Calculated properties

thortveitite-type manganous pyrophosphate (C2/m, no. 12) by GGA-PBE => net magnetic moment 0.91 μB/atom
ZrFe6Ge6 (P6/mmm), -2.4% biaxial strain in the (11-20) plane by LDA (VWN) => net magnetic moment 0.57 μB/atom
K$_2$NaMnF$_6$ (I4/mmm, no. 139), biaxially strained by +1.2% in the (001) plane by GGA-PBE => net magnetic moment 0.40 μB/atom
Na2NiAlF7 (Imma) by r²SCAN => net magnetic moment 0.00 μB/atom; vs lab value: saturation moment per atom 0.0136 μB (spontaneous moment, extrapolated to 0 K, magnetisation)
Fe$_7$Pd (Cmmm, no. 65), [100] axis strained uniaxially by -1% by GGA-PBE => net magnetic moment 2.14 μB/atom
AuNi$_2$ (I4/mmm, no. 139), FM spin arrangement by GGA-PBEsol => net magnetic moment 0.32 μB/atom
TiYO3 (P3m1), at 5 GPa by GGA-PBE => net magnetic moment 0.20 μB/atom; vs lab value: TiYO3 (phase not stated) at ambient pressure: saturation moment per atom 0.168 μB (single crystal, 4.2 K)
SrCoSi$_2$O$_6$ (C2/c, no. 15) by PBE+U => net magnetic moment 0.30 μB/atom
IrNi$_2$Cu (Pmmm, no. 47) by GGA-PBE (remark: doubtful) => net magnetic moment 0.13 μB/atom
Co$_4$AlSiO$_8$ (F$\bar{4}$3m, no. 216), [111] axis strained uniaxially by +1.2% by GGA-PBE => net magnetic moment 0.93 μB/atom
KNaCr$_2$Se$_4$ (C2/m, no. 12), FM spin arrangement by WC => net magnetic moment 0.75 μB/atom
TiVO$_3$ (R$\bar{3}$, no. 148), +2% biaxial strain in (11$\bar{2}$0), no Poisson relaxation by WC => net magnetic moment 0.00 μB/atom
CdMnS$_2$ (Cm, no. 8), [010] axis strained uniaxially by -1.6% by GGA-PBEsol => net magnetic moment 0.00 μB/atom
PbRu$_2$SnO$_6$ (P4/mmm, no. 123) by HSE (remark: doubtful) => net magnetic moment 0.40 μB/atom
Fe$_3$Co$_2$Ni (P4/mmm, no. 123) by GGA-PBEsol => net magnetic moment 2.09 μB/atom
Mo$_3$VS$_4$Se$_4$ (P3m1, no. 156), biaxially strained by +1% in the (0001) plane by LDA => net magnetic moment 0.03 μB/atom
Fe$_4$Ni (Fmmm, no. 69) by GGA-PBEsol => net magnetic moment 1.90 μB/atom; vs lab value: Fe0.8Ni0.2 (alloy): saturation moment per atom 2.22 μB
RbNa$_2$FeO$_3$ (Pnma, no. 62) by PBE+U => net magnetic moment 0.00 μB/atom
SrVBO$_4$ (Ccc2, no. 37) by PBE+U => net magnetic moment 0.29 μB/atom
Co$_{10}$NiIr (P3m1, no. 156) by WC => net magnetic moment 1.44 μB/atom
Eu2Pt2NiC6 (Cmmm) by PBE+U => net magnetic moment 1.25 μB/atom
Na$_6$FeB$_4$O$_{10}$ (P$\bar{1}$, no. 2) by PBE+U => net magnetic moment 0.19 μB/atom
MnSnAs$_2$O$_8$ (C2/c, no. 15) by r²SCAN => net magnetic moment 0.25 μB/atom
Fe3Ni2 (C2/m), -1.5% uniaxial strain along [001] by GGA-PBEsol => net magnetic moment 1.73 μB/atom; vs lab value: unstrained Fe0.6Ni0.4 (alloy, Fm-3m): saturation moment per atom 1.673 μB (5 K, SQUID magnetometry)